DFT results

Q: What does PBE+D3(BJ) give for monoclinic ordered MoS0.5SeTe0.5 [Cm] (at 2 GPa)?
A: The a is 25.79 angstrom, the unit-cell edge length b is 3.274 angstrom, the unit cell dimension c is 5.664 angstrom, the D_calc is 7.254 g/cm^3, the mean nearest-neighbour distance is 2.512 angstrom and the shortest Mo nearest-neighbour distance is 2.411 angstrom.

Task: estimate the GGA-PBE result for tetragonal NbCo2Al [P4/mmm].
Answer: a 2.797 angstrom, unit cell dimension c 6.588 angstrom, D_calc 7.662 g/cm^3 and mean nearest-neighbour distance 2.525 angstrom

Q: What does rev-vdW-DF2 give for hexagonal Ge2Sb2Te5 [P-3m1] (-1% uniaxial strain along [1-100])?
A: The a is 4.246 angstrom, the unit cell dimension c is 17.21 angstrom, the D_calc is 6.309 g/cm^3, the mean nearest-neighbour distance is 2.991 angstrom, the shortest Te nearest-neighbour distance is 2.976 angstrom and the distance from Te to its farthest first-shell neighbor is 3.191 angstrom.
In experiments on unstrained Ge2Sb2Te5 (stable trigonal, P-3m1), a = 4.2, c = 17.2 Å (electron diffraction). In experiments on unstrained Ge2Sb2Te5 (trigonal, P-3m1), the density is 6.441 g/cm³ (X-ray density).

Q: What does r²SCAN give for trigonal CoPdNiSi6 [P3m1]?
A: The a is 3.826 angstrom, the unit cell dimension c is 9.701 angstrom, the D_calc is 5.301 g/cm^3 and the mean nearest-neighbour distance is 2.308 angstrom.

Task: estimate the GGA-PBEsol result for MnB2 [P6/mmm].
Answer: a 2.989 angstrom, unit cell dimension c 2.893 angstrom, D_calc 5.678 g/cm^3, mean nearest-neighbour distance 1.901 angstrom, shortest Mn nearest-neighbour distance 2.252 angstrom and distance from Mn to its farthest first-shell neighbor 2.252 angstrom
As measured, it has a = 3.009, c = 3.039 Å and a density of 5.3 g/cm³ (hexagonal, 298 K).

Task: estimate the GGA-PBEsol result for cubic LaB6 [Pm-3m].
Answer: a 4.131 angstrom, D_calc 4.800 g/cm^3 and mean nearest-neighbour distance 1.847 angstrom
Experiment gives LaB6 (Pm-3m) a = 4.154 Å (cubic hexaboride, 200 K, neutron powder diffraction) and a density of 4.715 g/cm³ (calculated from lattice constant, X-ray density).

Task: estimate the GGA-PBEsol result for monoclinic IrCoCu4Al6 [P2/m] (at 12 GPa).
Answer: a 4.786 angstrom, unit-cell edge length b 4.600 angstrom, unit cell dimension c 6.861 angstrom, D_calc 7.338 g/cm^3, mean nearest-neighbour distance 2.431 angstrom and shortest Cu nearest-neighbour distance 2.294 angstrom

Q: What does r²SCAN give for orthorhombic Cu2In2HfSnO8 [Imm2]?
A: The a is 6.138 angstrom, the unit-cell edge length b is 6.395 angstrom, the unit cell dimension c is 9.159 angstrom, the D_calc is 7.222 g/cm^3 and the mean nearest-neighbour distance is 2.043 angstrom.

Task: estimate the GGA-PBE result for orthorhombic Tm3Fe4Ge4 [Immm].
Answer: a 4.109 angstrom, unit-cell edge length b 6.779 angstrom and unit cell dimension c 13.31 angstrom

Task: estimate the PBE+D3(BJ) result for orthorhombic Sb2AsClI2 [Pmc2_1].
Answer: a 4.043 angstrom, unit-cell edge length b 10.52 angstrom, unit cell dimension c 8.712 angstrom, D_calc 5.447 g/cm^3 and mean nearest-neighbour distance 2.852 angstrom

Task: estimate the GGA-PBEsol result for trigonal TiHf2C2N [P3m1].
Answer: a 3.172 angstrom, unit cell dimension c 7.741 angstrom, D_calc 10.90 g/cm^3 and mean nearest-neighbour distance 2.218 angstrom

Task: estimate the r²SCAN result for trigonal CuCdInO3 [P3m1] (at 15 GPa).
Answer: a 3.242 angstrom, unit cell dimension c 7.407 angstrom, D_calc 8.345 g/cm^3, mean nearest-neighbour distance 2.160 angstrom, shortest O nearest-neighbour distance 2.092 angstrom and distance from O to its farthest first-shell neighbor 2.416 angstrom